Calculated properties

- Ge3Sn3Si2 in Cm: vdW-DF2 calculated band gap 0.00 eV
- ErGa3 in Pm-3m, pressure: 10 GPa: PBEsol volume 16.2 Å³/atom; vs experiment: ErGa3 (Pm-3m) at ambient pressure: volume = 18.67 Å³/atom (diffraction)
- Ag3Cu3Sn2 in R-3m: PBE volume 17.2 Å³/atom
- octalithium plumbate in R-3, pressure: 2.5 GPa: PBE0@PBE calculated smallest direct gap 5.111 eV
- WMoN2 in P-3m1: PBEsol (remark: without LO-TO splitting) top optical phonon 633 cm-1
- MgCdSn2O6 in R3, -2% biaxial strain in the (0001) plane: PBE hole mass (harmonic mean over directions) 2.066 m_e, mean in-plane stress, positive in tension -6.617 GPa
- SbGaS2Te in Imm2: PBEsol volume 29.0 Å³/atom
- CuPd2AuSn2 in P-3m1: PET-OMat-S (machine-learned potential) volume 17.6 Å³/atom
- Si2GeSn in Pmm2: LDA (remark: without LO-TO splitting) top optical phonon 454 cm-1
- Ta5TiC6 in C2/m: PBEsol shortest distance from Ti to its first shell of neighbours 2.196 Å, longest distance from Ti to its first shell of neighbours 2.197 Å
- W2Mo2SeTe7 in Pm: rev-vdW-DF2 volume 24.9 Å³/atom
- monoclinic Ni4B3: LDA shortest distance from Ni to its first shell of neighbours 2.019 Å, longest distance from Ni to its first shell of neighbours 2.224 Å
- WMo2VS8 in Pmm2, (100) in-plane biaxial strain of -0.75%: PBE+D3(BJ) lattice constant a 3.156 Å, lattice constant b 11.77 Å, lattice constant c 5.421 Å, density 5.631 g/cm³, mean distance to the nearest neighbour 2.373 Å, shortest distance from S to its first shell of neighbours 2.342 Å
- CSi5 in P-6m2: revTPSS density of states within about 0.4 eV of the Fermi level 0.131 states/eV per atom
- ScNiO3 in P4mm, pressure: 1.5 GPa: PBEsol volume 10.3 Å³/atom
- HfZrN2 in P-6m2, -2.25% axial strain in the [1-100] direction: PBEsol (remark: doubtful) mean Fermi velocity 4.890 10⁵ m/s